Computed values

[DFT-PBEsol] Cd2SnO4 in Pbam, Se substituting for Cd, 1 in 8: theoretical widest gap near the Fermi level = 0.910 eV, theoretical gap between filled and empty levels = 0.000 eV
[PBE0] Ca5HP3 in No. 193, neutral Ar_i defect, 36 atoms/cell: theoretical widest gap near the Fermi level = 2.196 eV, theoretical gap between filled and empty levels = 2.196 eV
[PBE0] CrLaO8P2 in No. 147, neutral V_P defect, 36 atoms/cell (remark: doubtful): theoretical widest gap near the Fermi level = 1.441 eV
[hybrid DFT (HSE06)] TlHCl2 in P21/m, Pb substituting for Tl, 1 in 8: theoretical widest gap near the Fermi level = 2.968 eV, theoretical gap between filled and empty levels = 0.000 eV
[hybrid DFT (HSE06)] FrO2Y in No. 194, neutral V_Fr defect, 32 atoms/cell: theoretical widest gap near the Fermi level = 3.833 eV, net spin moment of the cell = 1 μB, largest spin moment on one atom = 0.088 μB
[BEEF-vdW] CaCuLaSSe2 in No. 63: theoretical widest gap near the Fermi level = 1.319 eV, theoretical gap between filled and empty levels = 1.319 eV
[hybrid DFT (HSE06)] MoS2Te2W in No. 6, neutral W_Mo defect (site 1 of 2), 24 atoms/cell: theoretical widest gap near the Fermi level = 1.070 eV, theoretical gap between filled and empty levels = 1.070 eV
[HISS] BiHf2NaO6 in No. 12, vanadium dopant on a hafnium site, 1 out of 6: theoretical widest gap near the Fermi level = 4.571 eV, theoretical gap between filled and empty levels = 4.571 eV, net spin moment of the cell = 1 μB
[ωB97X] MgTe2 in No. 58: theoretical widest gap near the Fermi level = 5.859 eV, theoretical gap between filled and empty levels = 5.859 eV
[hybrid DFT (HSE06)] BiMnNbO5 in No. 1, Pb_Bi defect, 1 out of 4: theoretical widest gap near the Fermi level = 2.538 eV, theoretical gap between filled and empty levels = 2.538 eV, net spin moment of the cell = 1 μB, largest spin moment on one atom = 4.375 μB
[hybrid DFT (HSE06)] Cd3Mg3Se8Zn2 in No. 81, neutral V_Cd defect (site 2 of 2), 32 atoms/cell: theoretical widest gap near the Fermi level = 1.633 eV, theoretical gap between filled and empty levels = 0.000 eV, net spin moment of the cell = 2 μB, largest spin moment on one atom = 0.313 μB
[optB88-vdW] CaO4Cl2, sheet: theoretical widest gap near the Fermi level = 2.538 eV, theoretical gap between filled and empty levels = 2.538 eV
[WC] F5Rb4Tl in No. 79, neutral V_F defect (6-fold site), 40 atoms/cell: theoretical widest gap near the Fermi level = 3.177 eV, theoretical gap between filled and empty levels = 0.634 eV
[HISS] As2In4PSb in No. 111, neutral Sb_As defect, 32 atoms/cell: theoretical widest gap near the Fermi level = 0.604 eV, theoretical gap between filled and empty levels = 0.604 eV
[hybrid DFT (HSE06)] Cd5HgSSe5 in No. 146, neutral H_i defect, 24 atoms/cell (remark: doubtful: the moment doesn't fit the electron count, so bands are partly filled on this k-mesh): theoretical widest gap near the Fermi level = 0.865 eV, theoretical gap between filled and empty levels = 0.000 eV, net spin moment of the cell = 0.750 μB, largest spin moment on one atom = 0.178 μB
[HSE06+D3(BJ)] HfS8Sn2Zr in No. 10: theoretical widest gap near the Fermi level = 0.792 eV, theoretical gap between filled and empty levels = 0.792 eV
[MN12-L] delafossite AgAlO2 in No. 166, Y_Ag defect, 1 out of 7: theoretical widest gap near the Fermi level = 1.638 eV, theoretical gap between filled and empty levels = 0.000 eV; vs measured: undoped AgAlO2 (3-layer polytype, R-3m): band gap = 3.2 eV (powder, diffuse reflectance)
[DFT-PBEsol] ordered GaP0.625As0.375 in No. 1: theoretical widest gap near the Fermi level = 1.147 eV, theoretical gap between filled and empty levels = 1.147 eV
[MS0] Cu2HgSiS2Te2 in C2, Pb substituting for Cu, 1 in 8: theoretical widest gap near the Fermi level = 0.278 eV, theoretical gap between filled and empty levels = 0.000 eV
[hybrid DFT (HSE06)] post-perovskite GeMgO3 in No. 63, Se_Ge defect, 1 out of 6: theoretical widest gap near the Fermi level = 3.827 eV, theoretical gap between filled and empty levels = 3.827 eV; vs measured: undoped GeMgO3 (Pbca): optical gap = 5.68 eV (polycrystal, 295 K, diffuse reflectance)
[DD-PBE0] MgCdZn4O6 in P3, neutral Cd-on-Zn antisite (site 2 of 2), 36-atom cell: theoretical widest gap near the Fermi level = 3.085 eV, theoretical gap between filled and empty levels = 3.085 eV
[HSE12] antiperovskite Ca3OSn, Si_Sn defect, 1 out of 8: theoretical widest gap near the Fermi level = 0.592 eV, theoretical gap between filled and empty levels = 0.592 eV
[hybrid DFT (HSE06)] ilmenite-type O3SiZn in No. 148, Ir_Si defect, 1 out of 8: theoretical widest gap near the Fermi level = 2.545 eV, theoretical gap between filled and empty levels = 1.760 eV, net spin moment of the cell = 1 μB, largest spin moment on one atom = 0.717 μB
[HSE03] CaIn2TiO6 in R3, neutral Ti vacancy, 40-atom cell: theoretical widest gap near the Fermi level = 2.236 eV, theoretical gap between filled and empty levels = 0.358 eV, net spin moment of the cell = 4 μB, largest spin moment on one atom = 0.616 μB